Simulation summary

Ti6Zn2C (space group P-62m, No. 189) was studied in HSE06, where its calculated bandgap energy equals 0.00 eV.

MgAg2SnTe4 (space group I-4) was studied in PBE0, where its calculated bandgap energy equals 1.72 eV.

Within HISS, Ga3BP4 (space group Amm2, No. 38) is found to have a calculated bandgap energy of 1.92 eV.

Within M11, zinc diarsenide (ZnAs2) (space group I4_122, No. 98) (using the CdAs2 cell parameters) is found to have a calculated bandgap energy of 4.73 eV. In experiments on unstrained ZnAs2 (P21/c), the band gap is 1.05 eV (a direct gap, at an unstated temperature, from exciton absorption spectra).

LiAgSe (space group Cmme, No. 67) (using the LiAgS cell parameters) was studied in MGGAC, where its calculated bandgap energy equals 1.96 eV.

Ga4NP2Sb (space group P3m1, No. 156) (+2% uniaxial deformation along [1-100], cell otherwise fixed) was studied in HISS, where its calculated bandgap energy equals 0.00 eV.

Within HSE06, ScInPbCl6 (space group P312, No. 149) is found to have a calculated bandgap energy of 4.34 eV.

Ru3Al (space group Fm-3m) (on the lattice of Fe3Al) was studied in PBEsol+SOC, where its calculated bandgap energy equals 0.00 eV.